First-principles data

PET-OMat-S (machine-learned potential) run on orthorhombic ScInN₂ (space group Cmmm) finished: compression modulus = 178 GPa
EAM (force field) run on PdNi2 (space group P-3m1) finished: compression modulus = 144 GPa
r²SCAN+rVV10 run on β-HgS (space group F-43m) finished: compression modulus = 62 GPa [experimental value: HgS (cinnabar, P3121): bulk modulus = 19.4 GPa (powder, compressibility data)]
DFT-PBEsol run on tetragonal HfTaSi₂ (space group P4/mmm) finished: compression modulus = 148 GPa
PET-OMat-S+D3(BJ) (machine-learned potential) run on trigonal Bi₅SbSe₂Te₇ (space group P3m1) finished: compression modulus = 38 GPa
DFT-PBE run on trigonal BaCaSi₄ (space group P3̄m1) finished: compression modulus = 55 GPa
DFT-PBE run on zinc-blende beryllium telluride finished: compression modulus = 57 GPa [experimental value: bulk modulus = 66.8 GPa]
GFN1-xTB (tight binding) run on graphite (C) (space group P63/mmc) finished: compression modulus = 181 GPa [experimental value: bulk modulus = 33.8 GPa (graphite, 298 K, X-ray compression)]